DFT results

SevenNet-0 (machine-learned potential) gives AuInS2 (P3m1) (remark: doubtful: it includes the strain energy of another functional's geometry) an enthalpy of formation of -0.30 eV/atom.
In the lab, InSe (phase not stated) shows a density of 5.55 g/cm³. DFT (PBEsol) predicts that InSe (I4/mcm) has an a-axis length of 7.931 Å, a c-axis lattice parameter of 6.729 Å, a mass density of 6.083 g cm⁻³, an average nearest-neighbor distance ⟨dNN⟩ of 2.807 Å and a minimum nearest-neighbour distance for In of 2.621 Å.
DFT (PBE) predicts that SiC (Pm) has a minimum nearest-neighbour distance for Si of 1.916 Å.
hybrid DFT (HSE06) predicts that PbSnI4 (R-3m) (ε_biax = +1% in the (0001) plane) has a calculated VBM–CBM gap of 2.53 eV.
rev-vdW-DF2 predicts that WSeTe (P-6m2) (ε_biax = -1% in the (0001) plane) has an a-axis length of 3.381 Å, a c-axis lattice parameter of 13.68 Å, a mass density of 9.574 g cm⁻³, an average nearest-neighbor distance ⟨dNN⟩ of 2.638 Å, a shortest Se nearest-neighbour distance of 2.562 Å and a longest Se–X distance (X = first-shell neighbor) of 2.562 Å.
MACE-MPA-0 (machine-learned potential) gives SrAl2SnO6 (P4/mmm) a c44 of 34.90 GPa, a ν (Hill average) of 0.361, an isotropic aggregate VP of 6.537 km/s, a S-wave velocity of the polycrystalline material of 3.047 km/s and an elastic-constant Debye temperature TD of 461.3 K.
When unstrained LaAlO3 (Pm-3m) is measured, the volume is 11.11 Å³/atom (diffraction). PET-OMAD-S (machine-learned potential) gives cubic LaAlO3 (Pm-3m) (ε_biax = +2% in the (111) plane) an average volume per atom of 11.3 Å³/atom.
DFT (PBE) predicts that Ti3Co20C6 (Fm-3m) has an enthalpy of formation of -0.08 eV/atom.
mBJ gives Ba2SrTi3O9 (Amm2) (ε_biax = -1.5% in the (001) plane) (remark: doubtful) a hole effective mass (harmonic mean over directions) of 1.481 m_e.
HSE03 gives a sheet of SnSe2 a CBM depth below vacuum of 5.14 eV.
PBE0 predicts that 4H-Ge (P63/mmc) (-4.5% biaxial strain in the (0001) plane) has a calculated VBM–CBM gap of 1.09 eV.
SCAN gives ordered GaP0.5As0.5 (Pmn2_1) an enthalpy of formation of -0.40 eV/atom.
DFT (r2SCAN) predicts that ordered Sn0.375Ge0.625 (Pm) (ε_biax = -0.5% in the (001) plane) has a longest Sn–X distance (X = first-shell neighbor) of 2.732 Å and an out-of-plane strain normal to (001) of 0.236 %.
DFT (PBEsol) predicts that ordered CoAgIn1.5Al1.5 (Pm) (ε_biax = -1.5% in the (001) plane) (remark: doubtful) has an electronic density of states near the Fermi level (within about 0.2 eV) of 0.325 states/eV per atom and an elastic strain energy of 3.713 meV atom⁻¹.
DFT (LDA) predicts that a sheet of ordered W0.25Mo0.75O3 has a hole effective mass (harmonic mean over directions) of 1.172 m_e.
DFT (PBEsol) predicts that TiRu3Al6 (Amm2) (pressure: 20 GPa) has an electronic density of states near the Fermi level (within about 0.2 eV) of 0.385 states/eV per atom.